First-principles data

TaMoS3Te [P3m1] (+1% equibiaxial strain in (0001)) was studied in HSE06+D3(BJ), where its volume per atom equals 19.1 Å3/atom.
LiYSe2 [P-3m1] was studied in BLYP, where its volume per atom equals 24.9 Å3/atom.
Within r2SCAN+D4, BiSbTe3 [P2/m] is found to have a volume per atom of 34.2 Å3/atom.
TlAlS2 [I-4m2] was studied in DFT-PBEsol, where its volume per atom equals 22.3 Å3/atom.
FrAsN2 [Fd-3m] was studied in LDA+SOC, where its volume per atom equals 16.6 Å3/atom.
LuGa4AlP6 [P3m1] was studied in PET-OMat-S (machine-learned potential), where its volume per atom equals 22.2 Å3/atom.
Experimentally, PdCd (P4/mmm) has a volume of 16.64 Å³/atom (diffraction). Within TM, PdCd [Pnma] is found to have a volume per atom of 16.7 Å3/atom.
HfIrCu [Cmcm] was studied in PET-MAD-S 1.6 (machine-learned potential), where its volume per atom equals 16.0 Å3/atom.
TiTa4 [R-3m] was studied in EAM (force field), where its volume per atom equals 17.9 Å3/atom.
Within EAM (force field), FePt2Ni [P4/mmm] is found to have a volume per atom of 12.7 Å3/atom.
Within PET-MAD-S 1.6 (machine-learned potential), ordered Rb0.2Cs0.8F [C2/m] is found to have a volume per atom of 26.2 Å3/atom.
Within MACE-MPA-0 (machine-learned potential), HfPtSn2S8 [C2/m] is found to have a volume per atom of 23.1 Å3/atom.
Experimentally, unstrained Li2CdSnS4 (Pmn21) has a volume of 22.48 Å³/atom (296 K, diffraction). Within PBEsol+D3(BJ), Li2CdSnS4 [I-42m] (+3% equibiaxial strain in (001)) is found to have a volume per atom of 21.6 Å3/atom.
As measured, unstrained TaPd3 (I4/mmm) has a volume of 15.01 Å³/atom (diffraction). Within PET-MAD-S 1.6 (machine-learned potential), D022 TaPd3 (+2.4% uniaxial deformation along [100]) is found to have a volume per atom of 15.3 Å3/atom.
Within PET-MAD-S 1.6 (machine-learned potential), Ag2CuAl3 [P3m1] is found to have a volume per atom of 15.5 Å3/atom.
InSnBr3 [C2/m] was studied in hybrid DFT (HSE06), where its volume per atom equals 38.3 Å3/atom.